Calculations on FeBi2 [I4/mcm] with r2SCAN meta-GGA yield a lead of parallel spins with both orders on one structure of -37.3 meV per magnetic atom, a change of the lead of parallel spins for each 1% more volume of -2.85 meV per magnetic atom, a size of the moments with parallel spins over that in the opposed order of 0.99 and an excess volume of parallel spins over the opposed order of -0.96 %.
Calculations on the (213) surface of PdPt3 [I4/mmm] with r2SCAN meta-GGA yield a work function of 5.38 eV.
With r²SCAN+U, we obtain for Mo2O3 [R-3c] a density of 6.62 g/cm³ and an energy above competing phases of -79 meV/atom.
Calculations on chalcopyrite LiAlTe2 with r2SCAN meta-GGA yield a net moment of 0.00 μB/atom.
With HSE06 hybrid DFT, we obtain for Cd4ZnO5 [Cmc21] a calculated least direct gap of 1.29 eV, a density of 6.47 g/cm³ and an energy above competing phases of 18 meV/atom. Experiment gives Cd0.8Zn0.2O (alloy, Fm-3m) an optical gap of 2.52 eV (film, Optical gap).
With the RPA on a reaction (on r²SCAN's orbitals), we obtain for arsenopyrite-type FeSbS an energy to give off solid S by the RPA of 1.18 eV per S atom.
With r²SCAN+rVV10, we obtain for the (100) face of C18H10O3NSF5 [P2_1, monoclinic] a surface energy of 0.15 J/m2.
Calculations on Re3Co [P6_3/mmc, hexagonal] with r2SCAN meta-GGA yield a calculated band gap of 0.00 eV.
Calculations on half-Heusler ZrPtPb with the relaxation of a second structure type (r²SCAN) yield a calculated change of the functional's gap to the ZrBeSi-type form of -0.95 eV and a change of volume to the ZrBeSi-type form of -7.2 %.
Calculations on the (110) face of Mo3Si4 [I4/mmm, tetragonal] with r2SCAN meta-GGA yield a surface energy of 2.18 J/m2.
Calculations on the (010) face of Sc2SiSe [Cmcm, orthorhombic] with r²SCAN+rVV10 yield a surface energy of 0.49 J/m2.
Calculations on YBO3 [R-3c, rhombohedral] with HSE06 hybrid DFT yield an energy of formation of -3.24 eV/atom.